First-principles data

| compound | space group | system | theory | remark | result | measured |
|---|---|---|---|---|---|---|
| ordered Si₀.₅Ge₀.₂₅Sn₀.₂₅ | No. 25 | under biaxial strain of +2.25% in the (001) plane, other dimensions fixed | GFN1-xTB (tight binding) | without LO-TO splitting | highest optical phonon frequency at Γ 414 cm⁻¹ | - |
| marcasite-type RuAs2 | Pnnm | -2.25% biaxial strain in the (100) plane | PBEsol | - | E_strain 17.39 meV/atom; average in-plane normal stress (+ tensile, − compressive) -7.591 GPa | - |
| beta-LiAl | Fd-3m | at 20 GPa | r2SCAN | doubtful | electron-phonon coupling constant λ 0.169; electron mean free path at 300 K 20.90 nm | - |
| YGaN₂ | No. 156 | -3% biaxial strain parallel to (0001) | PBEsol | - | elastic stiffness c13 111.5 GPa; elastic stiffness c33 237.1 GPa; elastic stiffness c44 10.24 GPa; E_strain 14.71 meV/atom; average in-plane normal stress (+ tensile, − compressive) -5.451 GPa; ν_VRH 0.407 | - |
| AlB2-type YSi₂ | - | at the lattice parameters of YGa₂ | r2SCAN | - | theoretical E_gap 0.00 eV | unstrained YSi2 (phase not stated): band gap = 0 eV (metallic, no gap) |
| Mg₃Sn₂S₂ | No. 166 | - | PBE | - | electronic DOS in a window of about ±0.2 eV centered on the Fermi energy 0.409 states/eV per atom | - |
| InP | - | - | PET-OMAD-S (machine-learned potential) | - | VRH shear modulus G 31.63 GPa; VRH-averaged elastic modulus E 81.36 GPa; elastic stiffness c11 90.39 GPa; elastic stiffness c12 49.95 GPa; elastic stiffness c44 42.69 GPa; ν_VRH 0.286 | shear modulus = 34 GPa, Young's modulus = 89 GPa, C11 = 101 GPa, C12 = 57.6 GPa (single crystal, 298 K), C44 = 46 GPa, Poisson's ratio = 0.292 (isotropic average of measured elastic constants) |
| NbIr₂Al | No. 123 | - | SCAN | - | electronic DOS in a window of about ±0.2 eV centered on the Fermi energy 0.426 states/eV per atom; mean carrier speed at the Fermi energy 7.114 10⁵ m/s | - |